Computed values

InGaSb2 (P3m1), at 3 GPa | PBE+D3(BJ) | computed band gap: 0.00 eV [observed: Ga0.5In0.5Sb (alloy, F-43m) at ambient pressure: band gap = 0.34 eV]
Ag2Al5Mn3 (#123) | rSCAN | computed band gap: 0.00 eV
MgO (P42/mnm), +1% uniaxial strain along [001] | PBE | computed band gap: 3.36 eV [observed: unstrained MgO (phase not stated): band gap = 7.8 eV (bulk value, approximate)]
OSn (#31), +2.25% shear deformation between [001] and [100] | HSE06@PBE | computed band gap: 2.00 eV [observed: unstrained OSn (P4/nmm): band gap = 0.7 eV (indirect, approximate)]
As2B3P (#44), biaxial ε∥ = +2.4%, (100) plane | GW (G₀W₀@PBE) | computed band gap: 1.64 eV
Al4HfZrC5 (R3m) | LDA (VWN) | computed band gap: 0.00 eV
GaIn3PSb3 (#25) | revPBE+D3(BJ) | computed band gap: 0.00 eV
InN | SCAN (remark: doubtful: so small a gap may close between the k-points) | computed band gap: 0.03 eV [observed: band gap = 0.7 eV (wurtzite, 298 K, approximate)]
MgTe (#216) | r2SCAN | computed band gap: 3.12 eV [observed: band gap = 3.5 eV (quoted in the Experimental column of Table 1)]
BaCClNTe (#11), biaxial ε∥ = -1.2%, (100) plane | HSE06@PBE | computed band gap: 3.41 eV
rutile O2Sn (#136) | GW (G₀W₀@PBE) | computed band gap: 2.60 eV [observed: band gap = 3.6 eV (n-type)]
Mo2S2SeTe (#156), biaxial ε∥ = +1.5%, (0001) plane | GW (G₀W₀@LDA) (remark: doubtful) | computed band gap: 0.75 eV
CdN2Sn (#156) | LAK | computed band gap: 0.00 eV
Ba2O6SnZr (#225) | PBE0 | computed band gap: 6.15 eV [observed: BaZr0.5Sn0.5O3 (alloy, Pm-3m): band gap = 4.2 eV (UV-vis diffuse reflectance at room temperature)]
Al2Pt (I4/mcm) | r2SCAN | computed band gap: 0.00 eV [observed: Al2Pt (Fm-3m): band gap = 0 eV (a metal, no gap)]
CrP (P63/mmc) | PBE | computed band gap: 0.00 eV
CaPbZrTiO6 (Amm2) | r2SCAN | computed band gap: 3.06 eV
Br2INaSn (#123) | HSE06@PBE | computed band gap: 0.58 eV
AlN | PBE0@PBE | computed band gap: 6.18 eV [observed: band gap = 6.2 eV (wurtzite, 298 K)]
Na2O6SnW (#148), biaxial ε∥ = -0.75%, (0001) plane | HSE06@PBE | computed band gap: 4.76 eV
C5Ta3Ti2 (#139) | PBEsol | computed band gap: 0.00 eV
InGa3Se4 (P3m1) | LDA | computed band gap: 0.50 eV
V2SSe3 (P3m1), on the lattice of W2SSe3 | r2SCAN | computed band gap: 0.00 eV
ordered PbS0.5Te0.5 (#6) | B3LYP | computed band gap: 1.40 eV
AsIPbSr (#25), under an applied pressure of 0.5 GPa | HSE06 | computed band gap: 0.65 eV
BiNaS2 (#166), biaxial ε∥ = -1.5%, (0001) plane | HSE06@PBE | computed band gap: 2.16 eV [observed: BiNaS2 (alloy, Fm-3m): band gap = 1.4 eV (nanostructure, optical absorption)]
LiZnSb (P4/nmm), +0.5% biaxial strain in the (100) plane | PBE | computed band gap: 0.00 eV
Ga2AlInAs3Sb (Pmm2) | PBE | computed band gap: 0.00 eV
CsAgO (I4/mmm), at 2 GPa | WC | computed band gap: 1.36 eV
AgInTe2 (#113), biaxial ε∥ = +3%, (100) plane | PBE | computed band gap: 0.00 eV [observed: unstrained AgInTe2 (chalcopyrite, I-42d): band gap = 0.96 eV]
SnGeSb4S8 (Cm), on the lattice of SnGeSb4Se8 | HSE06@PBE | computed band gap: 1.08 eV
Y3In4AlN8 (C222), +1.5% uniaxial strain along [100] | HSE06@PBE | computed band gap: 1.83 eV